Computed values

SnZn<sub>4</sub>S<sub>3</sub>Se<sub>2</sub> in Imm2, #44 by r2SCAN+SOC => atomic volume 23 A^3/atom
C<sub>2</sub>H<sub>2</sub>N<sub>6</sub>O<sub>4</sub> in P2<sub>1</sub>/c, #14, P = 6 GPa by r2SCAN+D4 => atomic volume 9 A^3/atom; vs expt.: C2H2N6O4 (P21/c) at ambient pressure: volume 11.47 Å³/atom (293 K, diffraction)
rock-salt ZrS in Fm-3m, #225 by DFT-LDA => atomic volume 17 A^3/atom; vs expt.: ZrS (P4/nmm): volume 19.88 Å³/atom (diffraction)
KVCl6 in F-43m by SevenNet-0 (machine-learned potential) => atomic volume 31 A^3/atom
Ca<sub>4</sub>AuO<sub>5</sub> in I4/m, #87 by DFT (PBEsol) => atomic volume 13 A^3/atom
MgZr3Ir2NiIn2 in Amm2 by SevenNet-0 (machine-learned potential) (remark: doubtful: it relaxed to a cell whose proportions differ from the given one's by over 8%) => atomic volume 19 A^3/atom
Ta3Co4Ge4 in Immm by DFT (PBEsol) => atomic volume 14 A^3/atom
Ag<sub>6</sub>BiSbTe<sub>4</sub>Se<sub>4</sub> in P1, #1 by r2SCAN meta-GGA => atomic volume 31 A^3/atom
NiAg<sub>5</sub>In<sub>4</sub> in C2/m, #12, (001) biaxial strain, ε = +1.2% by HSE06 hybrid DFT => atomic volume 21 A^3/atom
La3AuN3 in #123, ε_[100] = +0.75%, uniaxial by DFT (PBEsol) => atomic volume 18 A^3/atom
Mn<sub>4</sub>Pd<sub>5</sub> in I4/mmm, #139 by r2SCAN meta-GGA (remark: not the ground state) => atomic volume 15 A^3/atom
Zr<sub>2</sub>HfS<sub>2</sub>Se<sub>4</sub> in P3m1, #156, (0001) biaxial strain, ε = -0.75% by rev-vdW-DF2 => atomic volume 24 A^3/atom
Sr<sub>2</sub>CuF<sub>6</sub> in Cmce, #64, -0.5% [100] uniaxial strain by DFT (PBEsol) => atomic volume 15 A^3/atom; vs expt.: unstrained Sr2CuF6 (Cmce): volume 14.88 Å³/atom (diffraction)
In<sub>3</sub>Al<sub>2</sub>As<sub>2</sub>Sb<sub>3</sub> in R3m, #160 by r2SCAN meta-GGA => atomic volume 30 A^3/atom
In<sub>4</sub>Al<sub>3</sub>P<sub>5</sub>As<sub>2</sub> in R3m, #160, P = 6 GPa by DFT (PBEsol) => atomic volume 22 A^3/atom
B3P2As in Pmm2, at 8 GPa by DFT (PBEsol) => atomic volume 12 A^3/atom